First-principles data

With MACE-MPA-0 (machine-learned potential), we obtain for the Li-Ag-Al compound LiAg2Al (Fm-3m) a volume of 15.9 Å³ per atom. In the lab, LiAg2Al (Fm-3m) shows a volume of 15.74 Å³/atom (diffraction).

With PET-OMat-S (machine-learned potential), we obtain for Al2InSbAs2 (Imm2) a bulk modulus of 54 GPa.

With DFT-PBEsol, we obtain for magnesium iron fluoride (MgFeF4) (Cmmm) a bulk modulus of 105 GPa.

Calculations on a two-dimensional (2D) nanosheet of BiSbSeTe2 (+3% in-plane biaxial strain) with DFT-PBE yield a hole mass (harmonic mean over directions) of 0.658 m_e, an energy relative to the unstrained cell of 12.78 meV/atom and a mean in-plane stress, positive in tension of 2.051 N/m.

With DFT (LDA), we obtain for IrPt2NiSi2 (R-3m) (at 2 GPa) a volume of 14.3 Å³ per atom.

With SevenNet-0 (machine-learned potential), we obtain for FePtPdNi (Pmmm) a bulk modulus of 146 GPa.

With DFT-PBE, we obtain for GaIn2PSb2 (Imm2) ([100]–[001] shear strain: +1.8%) (remark: without LO-TO splitting) a highest zone-center phonon of 289 cm⁻¹.

Calculations on ordered Rb0.5Li1.5O (P-3m1) with DFT-PBE yield an electron effective mass of 0.52 electron masses.

With DFT-PBE, we obtain for SnGe2N4 (R3m) (under biaxial strain of +0.8% in the (0001) plane) a volume of 11.6 Å³ per atom.

Calculations on ordered Cd0.5Hg0.5O (P4/mmm) (under biaxial strain of +1.6% in the (001) plane) with MACE-MPA-0 (machine-learned potential) yield a volume of 14.6 Å³ per atom. Experimentally, unstrained Cd0.5Hg0.5O (C2/m) has a volume of 15.04 Å³/atom (diffraction).

With DFT-PBE, we obtain for ScInAlN3 (Imm2) (-1.5% uniaxial strain along [100]) a calculated band gap of 1.80 eV.

With PBE+D3(BJ), we obtain for cadmium telluride (CdTe5) (Pmna) a density of 6.661 g/cm³, a mean distance to the nearest neighbour of 2.995 Å, a lattice constant a of 7.969 Å, a lattice constant b of 6.023 Å, a lattice constant c of 7.795 Å and a mean distance from the Te site to its first shell of neighbours of 2.994 Å.

With DFT (LDA), we obtain for tetragonal Mo2B (I4/mcm) a density of states within about 0.2 eV of the Fermi level of 0.708 states/eV per atom.

With DFT (r2SCAN), we obtain for ordered Hg0.4Cd0.6S0.8Se0.2 (R3m) a calculated smallest direct gap of 0.276 eV.

Calculations on hafnium tin sulfide (HfSn3S8) (R-3m) with HSE06@PBE yield a calculated smallest direct gap of 1.643 eV.

Calculations on zinc tin oxide (ZnSnO2) (P4mm) with PBE+D3(BJ) (remark: doubtful) yield an electron effective mass of 0.32 electron masses.

With HSEsol, we obtain for sodium indium chloride (NaInCl4) (P3m1) a calculated smallest direct gap of 1.280 eV.

Calculations on PbSi4C5 (I-4) with MS2 (remark: doubtful: it includes the strain energy of another functional's geometry) yield a formation energy of 0.12 eV per atom.

With PBEsol0, we obtain for SnSi3 (R3m) (-3% uniaxial strain along [0001]) (remark: doubtful: it includes the strain energy of another functional's geometry) an energy relative to the unstrained cell of 10.04 meV/atom.

Calculations on HfZr2CN2 (I4/mmm) with PET-OMat-S (machine-learned potential) yield a volume of 12.3 Å³ per atom.

Calculations on cesium rubidium platinum iodide (CsRbPtI6) (F-43m) (under biaxial strain of -2.4% in the (111) plane) with DFT (r2SCAN) yield a calculated smallest direct gap of 0.615 eV.

Calculations on D03 Fe3Ga (Fm-3m) (at 5 GPa) with DFT (r2SCAN) yield a magnetic moment of 1.79 μB per atom.

With DFT (r2SCAN), we obtain for potassium aluminum ruthenium oxide (KAlRu2O6) (Imm2) (under biaxial strain of +1% in the (001) plane) (remark: doubtful: the average over energy may be far from the value at the Fermi level itself, and can even change the other way) a density of states within about 0.2 eV of the Fermi level of 0.583 states/eV per atom.

With LDA (VWN), we obtain for ZrSSe (P3m1) an electron effective mass of 0.49 electron masses.

With DFT-PBE, we obtain for zinc-blende AlP (F-43m) a calculated band gap of 1.64 eV. When it is measured, the band gap is 2.41 eV (zincblende, 298 K, indirect).

Calculations on Fe4O3F5 (Amm2) (uniaxially strained by -2.25% along [010]) with DFT (r2SCAN) yield a magnetic moment of 0.07 μB per atom.

With DFT-PBE, we obtain for titanium ruthenium iridium oxide (Ti2RuIrO8) (Cmm2) (uniaxially strained by -3% along [010]) a calculated band gap of 0.00 eV.

With PET-OMAD-S (machine-learned potential), we obtain for InGa2AlO6 (R3) (R3 order with 50% unlike pairs) a volume of 10.1 Å³ per atom.

Calculations on thallium sodium chloride (TlNaCl2) (P4/mmm) with WC yield a hole mass (harmonic mean over directions) of 0.954 m_e.

Calculations on Na2CoVF7 (C2/m) with PBE+U yield a largest spin moment on one atom of 2.800 μB.

Calculations on Ga2TeSe (P63mc) with GW (G0W0@PBE) (remark: doubtful: the step to a band edge, which was taken from another method's bands, may not hold here) yield a calculated band gap of 0.85 eV. As measured, GaTe0.5Se0.5 (alloy, monoclinic, C2/m) has a band gap of 1.8 eV (nanostructure, photoluminescence).

Calculations on the Bi-Au-Pd-Sn compound BiAuPdSn (P3m1) with PET-MAD-S 1.6 (machine-learned potential) yield a formation energy of -0.22 eV per atom.